First-principles data

- rosiaite-type manganese(II) antimonate: r2SCAN+U computed bandgap energy 2.06 eV; vs experimental value: MnSb2O6 (P321): band gap 1.78 eV (nanostructure, photoacoustic spectroscopy)
- Sc4ZrTl3 in I4/mcm: r2SCAN meta-GGA net spin moment 0.00 Bohr magnetons per atom
- Cs2TlPBr6 in Fm-3m: r2SCAN meta-GGA formation energy from the elements -1.16 eV per atom
- NaPt2Zn3 in P6/mmm: r2SCAN meta-GGA formation energy from the elements -0.47 eV per atom
- InS (indium(II) sulfide) in C2/m: GGA-PBE computed bandgap energy 1.43 eV; vs experimental value: InS (Pnnm): band gap 1.9 eV (single crystal, 300 K, optical measurements)
- LuZrNi2P2 in P63/mmc: r2SCAN meta-GGA volume per atom 15.3 Å3/atom
- CoF3 (cobalt(III) fluoride) in C2/c, transition: Néel: r2SCAN+U fit to orders θCW (fit to energies of magnetic configurations) -565 K, magnon band width W_mag (fit to spin configurations) 69 meV, magnon velocity from energy mapping 22.7 km/s
- CoBe3 in Fm-3m: r2SCAN meta-GGA volume per atom 8.2 Å3/atom
- SrZn2Sn2 in P4/nmm: r2SCAN meta-GGA formation energy from the elements -0.40 eV per atom
- LiMg2AlGe2 in P-4m2: r2SCAN meta-GGA net spin moment 0.00 Bohr magnetons per atom
- TiFeH3 in Cmcm: r2SCAN meta-GGA volume per atom 6.9 Å3/atom
- Tl6VI8 in I4/mmm, double counting: following, kelvin: 600: PBEsol+DMFT at 600 K, paramagnetic Eg (DMFT, paramagnetic) 1.6 eV, largest PM-state long-lived site magnetic moment along one axis calculated with DMFT 3.0 μB, maximum DMFT instantaneous local moment √⟨m_z²⟩ 3.07 μB
- Li2HgSn in F-43m: r2SCAN meta-GGA mass per unit volume 7.16 g/cc, energy of cohesion 2.07 eV per atom, D(EF) 0.07 per eV per atom
- BiF3 (bismuth fluoride) in P6_3/m: r2SCAN meta-GGA mass per unit volume 7.30 g/cc, energy of cohesion 3.82 eV per atom; vs experimental value: BiF3 (cubic, Fm-3m): density 8.3 g/cm³ (298 K); BiF3 (phase not stated): cohesive energy 3.47 eV per atom (heats of formation)
- Ag2Co2SnS5 in C2: a study of an altermagnet's splitting in HSE06 (with r2SCAN's k-mesh correction) mean altermagnetic spin-splitting energy calculated with the HSE06 hybrid functional 0.071 eV
- CsAu5Si2P8 in Pm: r2SCAN meta-GGA volume per atom 23.2 Å3/atom
- Cs2PdI6 in I4/mmm: r2SCAN meta-GGA volume per atom 42.6 Å3/atom
- Li2FeO3 in P31: r2SCAN+U computed min. direct gap 0.74 eV
- HgIBr (mercuric bromoiodide) in P2_1/m: r2SCAN+D4 net spin moment 0.00 Bohr magnetons per atom
- EuMgAg in Pnma: GGA-PBE volume per atom 26.4 Å3/atom
- CaSbTe in P4/nmm: r2SCAN meta-GGA formation energy from the elements -0.94 eV per atom
- Tc3Co3BP2 in P-62m: GGA-PBE volume per atom 11.2 Å3/atom
- Be3B12C2 in R3m: r2SCAN meta-GGA net spin moment 0.00 Bohr magnetons per atom
- SrAuSn in P6_3/mmc: r2SCAN meta-GGA maximum on-site magnetic moment 0.12 μB, μ0M 0.07 T, modulus of the electron spin polarization P(EF) 36 %, energy of the lowest non-ferromagnetic order relative to the ferromagnetic state 31 meV per magnetic atom